First-principles data

According to r2SCAN+U+rVV10, Cu5V2O10 in P2_1/c, #14 has an atomic volume of 11 Å3/atom. Experiment gives it a volume of 11.50 Å³/atom (diffraction).

According to DFT (r2SCAN), RbB6 (rubidium hexaboride) in Pm-3m, #221 has an atomic volume of 11 Å3/atom.

At the DFT (r2SCAN) level, Th2C2Te in C2/c, #15 shows an atomic volume of 22 Å3/atom.

According to r2SCAN+rVV10, Ti4NbTe8 in C2/m has an atomic volume of 26 Å3/atom.

According to DFT (r2SCAN), YRh5 in P6/mmm has an atomic volume of 17 Å3/atom. When it is measured, the volume is 16.38 Å³/atom (diffraction).

At the DFT (r2SCAN) level, KSbO3 in R-3 shows an atomic volume of 15 Å3/atom. In the lab, it shows a volume of 15.11 Å³/atom (diffraction).

According to DFT (r2SCAN), Nb2MnCo3 in P6_3/mmc, #194 has an atomic volume of 13 Å3/atom.

According to r2SCAN+U+rVV10, cupromolybdite (Cu3Mo2O9) has an atomic volume of 13 Å3/atom. When Cu3Mo2O9 (Pnma) is measured, the volume is 13.74 Å³/atom (diffraction).

According to r2SCAN+U, alpha-copper(II) orthovanadate in P-1, #2 has an atomic volume of 12 Å3/atom. When it is measured, the volume is 11.98 Å³/atom (diffraction).

At the r2SCAN+U level, NaCuO2 (sodium cuprate(III)) in Cmcm, #63 shows an atomic volume of 13 Å3/atom. Experiment gives NaCuO2 (C2/m) a volume of 11.45 Å³/atom (diffraction).

According to DFT (r2SCAN), Sr3Ge4P6 in P2_1/m, #11 has an atomic volume of 24 Å3/atom.

At the DFT (r2SCAN) level, Sc3Cu4Ge4 in Immm shows an atomic volume of 16 Å3/atom.

At the r2SCAN+U level, CuNb2O6 (copper niobate) in Pbcn, #60 shows an atomic volume of 11 Å3/atom. Measurements on CuNb2O6 (Pbcn) find a volume of 11.26 Å³/atom (diffraction).

At the DFT (r2SCAN) level, MgGa2SiN4 in I-42m, #121 shows an atomic volume of 11 Å3/atom.

According to DFT (PBEsol), CaNi4B in P6/mmm, #191 has an atomic volume of 12 Å3/atom. Experiment gives CaNi4B (P6/mmm) a volume of 12.68 Å³/atom (diffraction).

At the DFT (r2SCAN) level, GeSeS in I2_12_12_1, #24 shows an atomic volume of 26 Å3/atom.